Formula  Symmetry  Case  observed  Functional  Remark  Result
Zr3Ru3VSi2(10-10) slab  P-62m  17.2 Å film  -  DFT-r2SCAN  -  WF 3.45 eV
theta-Al2Cu  I4/mcm  neutral Al vacancy, 24-atom cell  -  DFT (LDA)  -  DOS within ~0.4 eV of EF 0.383 states/eV per atom
MnBi2S4  R-3m  -  -  DFT (LDA)  -  effective mass of electrons 0.22 mₑ
Sn2S2SeTe  P3m1  -  -  vdW-DF-C09  -  DOS within ~0.4 eV of EF 0.282 states/eV per atom
MgCd2Zn3O6  C2  -  -  DFT-PBE  -  cell volume per atom 13.7 Å3/atom
vulcanite cupric telluride  -  -  volume = 21.37 Å³/atom (diffraction)  r²SCAN+D3(BJ)  -  cell volume per atom 22.5 Å3/atom
half-Heusler TiNiSi  -  -  -  DFT-r2SCAN  -  calculated electronic band gap 0.84 eV
Hf4SeS3Te4  -  2D slab  -  DFT-PBEsol  -  calculated electronic band gap 0.00 eV
Al6P5N  P31m  -  -  DFT-r2SCAN  -  unit cell dimension a 6.454 Å; c 6.098 Å
Fe6Sn3SiGe2  P3m1  -  -  LAK  -  DOS within ~0.4 eV of EF 0.437 states/eV per atom; spin polarisation in the vicinity of the Fermi level -2.33 %; max. atomic spin moment ms 2.521 μB
MgSiN2  R3m  (11-20) surface, 4.6 Å film  bulk MgSiN2 (wurtzite-type superstructure, orthorhombic, Pna21): band gap = 5.6 eV (powder, X-ray absorption and emission spectroscopy)  HSE06@PBE  -  calculated electronic band gap 2.57 eV
elemental tantalum  Im-3m  point defect Mo(Ta), 12.5% Mo  -  PW91  -  DOS within ~0.4 eV of EF 1.220 states/eV per atom
perovskite potassium trifluoronickelate  -  -  band gap = 6.2 eV (cubic perovskite, approximate value)  DFT-HSE06  not the ground state; doubtful  calculated widest gap in the density of states around EF 5.244 eV
GeSb2SeTe3  -  point defect I(Te) (next to 3 Ge) in a sheet, 1 in 12  -  DFT (LDA)  -  calculated widest gap in the density of states around EF 0.384 eV; calculated energy separation between the highest filled and lowest empty states 0.000 eV
BaMg2Bi2  P-3m1  point defect V(Bi)⁰, under +1.5% of biaxial strain in the (0001) plane, 30-atom cell, from the pure elements  -  DFT-PBE  doubtful  E_form 2.75 eV
SrAs2O6(11-20) slab  P-31m  9.8 Å film  -  DFT-PBEsol  -  E_vac − E_CBM 4.62 eV